1. orthorhombic GeS in Pnma, sheet, 1 layer: rev-vdW-DF2 ionization potential 5.10 eV [experimental value: GeS (orthorhombic (GeS-type, Pnma)): ionisation energy 5.7 eV (photoemission)]
2. Mg2SiSe6S in R3: PBE+D3(BJ) elastic constant C33 30.55 GPa, elastic constant C44 11.89 GPa, Poisson's ratio (Hill average) 0.236
3. AuGa2 in Fm-3m: r2SCAN meta-GGA volume 19.0 Å³ per atom [experimental value: volume 18.57 Å³/atom (diffraction)]
4. gallium phosphate in I-4, (100) facet, film thickness 9.9 Å: PBE0@PBE computed smallest direct gap 5.951 eV [experimental value: bulk GaPO4 (P3121): band gap 7.1 eV]
5. zinc silicon nitride in P3m1, (11-20) facet, film thickness 4.6 Å: DFT (PBE) ionization potential 5.54 eV
6. InGaSSe in R3m: PBE+D3(BJ) volume 25.2 Å³ per atom
7. Ge5Si in P-3m1: HSE06 hybrid DFT computed widest gap near the Fermi level 0.638 eV, computed gap between filled and empty levels 0.638 eV
8. SrCaTe2 in P4/mmm, (110) surface, 16.2 Å film: DFT (PBEsol) ionization potential 4.52 eV